According to PBEsol, HfTa2Nb2 (space group C2/m) (on the lattice of TiTa2Nb2) has a min. optical phonon freq. at Γ (imag. as negative) of 66.55 1/cm.

According to PBEsol, BeZnTe2 (space group R3m) (remark: without LO-TO splitting) has an ω_max(Γ) of 467 1/cm.

According to optPBE-vdW, Y2GaAg (space group Fm-3m) has a DOS within ~0.2 eV of EF of 0.801 states/eV per atom and a Fermi-surface average of vF of 2.382 10⁵ m/s.

According to MACE-MPA-0 (machine-learned potential), Ag2Cu2TiTe4 (space group I-42m) has a mean atomic volume of 27 Å³ per atom.

According to r2SCAN, CaCo2O6 (space group P-31m) has a mean atomic volume of 11 Å³ per atom.

At the LDA level, MgTlSb (space group P4/nmm) shows a mean atomic volume of 27 Å³ per atom.

At the PET-OMAD-S (machine-learned potential) level, CaMg2Zn3 (space group P4/mmm) shows a mean atomic volume of 19 Å³ per atom.

According to PET-MAD-S 1.6 (machine-learned potential), Hf2Ge (space group I4/mcm) (-0.5% uniaxial strain along [110]) has a mean atomic volume of 19 Å³ per atom.

At the AM05 level, Hf2ZrTiO8 (space group Cmm2) shows a calculated energy band gap of 2.5 eV.

At the HSE06 level, Au2In2S3Se (space group C2) shows a calculated smallest direct gap of 2.391 eV.

According to HSE06, RbNaIn2Si2 (space group P4mm) (remark: doubtful: it includes the strain energy of another functional's geometry) has an E_form of 0.1 eV atom⁻¹.

According to LDA, ordered Cd0.75Zn0.25Se (space group R3m) (remark: doubtful: it includes the strain energy of another functional's geometry) has an E_form of -0.5 eV atom⁻¹.

At the HSE06 level, LuAlNb2O8 (space group Cm) (remark: doubtful: it includes the strain energy of another functional's geometry) shows a ΔE_mix vs. C2/m AlNbO4 and C2/m LuNbO4 of 73.69 meV/atom.

In the lab, unstrained KNbO3 (R3m) shows a highest zone-centre phonon of 600 cm⁻¹ (A1(TO) frequency). At the PBEsol level, rhombohedral KNbO3 (+3% uniaxial strain along [11-20]) (remark: without LO-TO splitting) shows an ω_max(Γ) of 582 1/cm.

According to TPSSh, HgZnCdSe3 (space group Cc) (+1% uniaxial strain along [010]) has a calculated smallest direct gap of 0.921 eV.

According to PBEsol, La4AuGa (space group P4/mmm) has a min. optical phonon freq. at Γ (imag. as negative) of 30.93 1/cm.

According to PBEsol, MgHfPd (space group P4/nmm) has a DOS within ~0.2 eV of EF of 0.535 states/eV per atom.

When unstrained MgSiN2 (wurtzite-derived orthorhombic, Pna21) is measured, the highest zone-centre phonon is 1026 cm⁻¹ (powder, Raman). According to PBEsol, orthorhombic MgSiN2 (-0.8% biaxial strain in the (001) plane) (remark: without LO-TO splitting) has an ω_max(Γ) of 951 1/cm.

At the PBEsol level, TaRuCo (space group P6_3/mmc) (at 6 GPa) (remark: without LO-TO splitting) shows an ω_max(Γ) of 281 1/cm.

At the HISS level, Sn2GePb5 (space group R3m) shows a mean atomic volume of 37 Å³ per atom.

According to vdW-DF3-opt2, InGaAl2B2Sb6 (space group Cm) (remark: doubtful: it includes the strain energy of another functional's geometry) has an E_form of 0.2 eV atom⁻¹.

According to r²SCAN+rVV10, CBrN (space group Pmmn) (at 4 GPa) has a calculated energy band gap of 4.6 eV.

According to MACE-MPA-0 (machine-learned potential), SnZn4SSe4 (space group R3m) has a mean atomic volume of 25 Å³ per atom.

According to HSE06, ScZrRuCo (space group P4mm) (+2.4% biaxial strain in the (100) plane, other dimensions held) has a min. optical phonon freq. at Γ (imag. as negative) of 122.8 1/cm.